When Al₄YZr₂ (I4/mmm) is calculated with SOGGA, the formation energy is -0.43 eV per atom. When Hf₄MoNbSe₆Te₆ (P1) is calculated with r²SCAN+rVV10, the formation energy is -0.98 eV per atom. When C₈H₄Cr₂S₈P₂ (Cmce) is calculated with r²SCAN+rVV10 (remark: doubtful), the electron effective mass is 3.38 m_0. When AgCu₂ (I4/mmm) is calculated with PET-OMat-S (machine-learned potential), the polycrystalline shear modulus in the Voigt-Reuss-Hill approximation is 32.47 GPa, the Hill-averaged Young's modulus is 89.26 GPa, the elastic tensor component C11 is 157.5 GPa, the elastic tensor component C12 is 89.37 GPa, the elastic tensor component C13 is 112.1 GPa and the elastic tensor component C33 is 125.9 GPa. We ran BEEF-vdW on D022 AlNi₃ and found that its longitudinal acoustic velocity (polycrystalline average) is 5.959 km s⁻¹, its shear sound speed (polycrystalline) is 2.998 km s⁻¹ and its elastic-constant Debye temperature TD is 443.2 K. Experiment gives AlNi3 (Cu3Au type, Pm-3m) a Debye temperature of 467 K (calorimetric, from fit over 10 to 15 K, heat capacity). When Cu₂MnPt₂ (R3̄m) is calculated with r²SCAN+rVV10 (remark: not the ground state), the near-Fermi-level density of states (DOS, window half-width ≈ 0.2 eV) is 0.557 states/eV per atom, the spin polarisation in the vicinity of the Fermi level is -26.06 % and the largest atomic spin magnetic moment is 3.802 μ_B. When Sc4Ag2MgAl (R-3m) is calculated with PET-OMat-S (machine-learned potential), the frequency of the lowest Γ-point optical mode (negative values denote imaginary frequencies) is 62.15 cm-1. When AlAsSSi (P3m1) is calculated with rMGGAC, the threshold energy for strong absorption (10 per micrometer) is 3.193 eV, the power reflection coefficient at 589 nm is 22.52 %, the index of refraction n for 589 nm light is 2.806, the absorption index k at 589 nm is 0.000, the index of refraction n for 193 nm light is 2.125 and the absorption index k at 193 nm is 1.767. When Al₂S₂Se₃ (Cm) (+2% uniaxial strain along [010], other dimensions held) is calculated with optB88-vdW, the directional harmonic mean hole mass ⟨1/mh*⟩⁻¹ is 2.802 m_0. We ran TASK on vacancy-ordered double perovskite Br₆Rb₂Se (-1.2% uniaxial strain along [111]) and found that its directional harmonic mean hole mass ⟨1/mh*⟩⁻¹ is 2.180 m_0. When C₁₄H₂₀CuF₁₂N₂O₂ (P2/c) is calculated with SevenNet-0+D3(BJ) (machine-learned potential), the cell volume per atom is 9.4 Å3/atom. In experiments on C14H20CuF12N2O2 (P2/c), the volume is 10.31 Å³/atom (295 K, diffraction). We ran DFT-LDA on NaNCO (R3m) and found that its directional harmonic mean hole mass ⟨1/mh*⟩⁻¹ is 2.144 m_0. We ran r2SCAN meta-GGA on AgF₆Pt (P3̄1c) and found that its density ρ is 6.416 g/cc, its ⟨dNN⟩ is 1.978 Å, its unit-cell parameter a is 5.038 Å, its c lattice constant is 9.818 Å and its minimum distance from Pt to any other atom is 1.936 Å. When Nb3VO8F4 (Pmm2) is calculated with GW (G0W0 from r²SCAN), the calculated energy gap is 3.38 eV. When Rh₆SbTa (P4/mmm) (-3.6% uniaxial strain along [110]) is calculated with optB88-vdW, the calculated energy gap is 0.00 eV. When NbS₆Ta₂ (P3̄1m) (on the lattice of Ta2CrS6) is calculated with rev-vdW-DF2, the near-Fermi-level density of states (DOS, window half-width ≈ 0.2 eV) is 0.513 states/eV per atom. We ran HSE06 hybrid DFT on KNaNb₂O₆ (Pmm2) and found that its calculated energy gap is 3.29 eV. We ran MVS on KRhSe₂ (R3̄m) and found that its electron effective mass is 0.38 m_0. When TaNbAu8Ag2 (P4/mmm) (-0.75% uniaxial strain along [001]) is calculated with DFT (PBEsol), the calculated energy gap is 0.00 eV. We ran r2SCAN meta-GGA on Ag₃Al₃Co₂ (P4/mmm) (remark: doubtful) and found that its frequency of the lowest Γ-point optical mode (negative values denote imaginary frequencies) is 68.93 cm-1. We ran MACE-MPA-0+D3(BJ) (machine-learned potential) on MgSn3O4 (P4mm) (remark: without LO-TO splitting) and found that its maximum zone-center phonon frequency (no LO-TO splitting) is 612 cm-1. When sigma-phase AlTa₂ (+0.5% uniaxial strain along [100]) is calculated with EAM (force field), the cell volume per atom is 18.2 Å3/atom. We ran HSE06 hybrid DFT on Ir5CuAl4 (P4/mmm) (-0.5% biaxial strain in the (001) plane) and found that its calculated energy gap is 0.00 eV. When C₂H₂N₂S (Pnma) (at 8 GPa) is calculated with HSE06+D3(BJ), the cell volume per atom is 10.0 Å3/atom. When CSnTaZr (P3m1) (P3m1 order with 33% unlike pairs) is calculated with DFT (PBEsol), the formation energy is -0.67 eV per atom. We ran HSE06 hybrid DFT on Mo₃Se₄ (R3̄m) (remark: not the ground state) and found that its near-Fermi-level density of states (DOS, window half-width ≈ 0.2 eV) is 0.202 states/eV per atom, its spin polarisation in the vicinity of the Fermi level is -88.83 % and its largest atomic spin magnetic moment is 2.347 μ_B. We ran MS-PBEl on CsMnO₆Os (P3̄1m) (remark: doubtful: it includes the strain energy of another functional's geometry) and found that its formation energy is -1.16 eV per atom. When AgMo₄ (I4/m) is calculated with DFT (PBEsol), the near-Fermi-level density of states (DOS, window half-width ≈ 0.2 eV) is 0.925 states/eV per atom, the polycrystalline shear modulus in the Voigt-Reuss-Hill approximation is 68.39 GPa, the Hill-averaged Young's modulus is 187.0 GPa, the elastic tensor component C11 is 326.4 GPa, the elastic tensor component C12 is 169.1 GPa and the elastic tensor component C13 is 195.7 GPa. We ran EV93 on LuGaH4F2 (I4/mmm) (remark: doubtful) and found that its directional harmonic mean hole mass ⟨1/mh*⟩⁻¹ is 0.560 m_0. When Al₄Au₂La₂PdPt (Amm2) is calculated with HSE06 hybrid DFT (remark: doubtful), the near-Fermi-level density of states (DOS, window half-width ≈ 0.2 eV) is 0.469 states/eV per atom. We ran r²SCAN+D3(BJ)-ATM on Ca₂Te₃Y (P3̄m1) and found that its near-Fermi-level density of states (DOS, window half-width ≈ 0.2 eV) is 0.275 states/eV per atom. When CGaW₂ (R3m) (on the lattice of Nb2GaC) is calculated with DFT (PBEsol), the elastic-constant Debye temperature TD is 330.0 K.